Br4 K2 Pt1 (space group P4/mmm) by r2SCAN+rVV10 -> volume per atom 32.5 Å³/atom
Na4 S4 Ti1 (space group P-421c) by r²SCAN -> volume per atom 22.9 Å³/atom
Bi2 Pb3 Se4 Te2 (space group R-3m) by r2SCAN+rVV10 -> volume per atom 30.8 Å³/atom
Se9 Sn2 Sr4 (space group Pbam) by r2SCAN+rVV10 -> volume per atom 27.7 Å³/atom; vs experiment: volume = 27.64 Å³/atom (293 K, diffraction)
Fe3 Nb2 Ni1 (space group P63/mmc) by r²SCAN -> volume per atom 13.3 Å³/atom
RbFeF4 (space group Pmmn) by r2SCAN+U -> volume per atom 15.3 Å³/atom; vs experiment: RbFeF4 (Pbcm): volume = 15.30 Å³/atom (diffraction)
Co1 In1 Rh1 Sc1 (space group F-43m) by r²SCAN -> volume per atom 15.9 Å³/atom
Co1 In4 Rh1 Sr2 (space group Amm2) by r²SCAN -> volume per atom 24.4 Å³/atom
Ba5 Pd2 Sb1 (space group I4/mcm) by r²SCAN -> volume per atom 37.3 Å³/atom
Br6 Ce1 Li1 Tl2 (space group P21/c) by r2SCAN+U -> volume per atom 32.9 Å³/atom
orthorhombic SiS2 (space group Ibam) by r2SCAN+rVV10 -> volume per atom 24.3 Å³/atom; vs experiment: volume = 24.65 Å³/atom (diffraction)
Cu1 O12 Pu3 Rb2 (space group P-1) by r2SCAN+U -> volume per atom 17.2 Å³/atom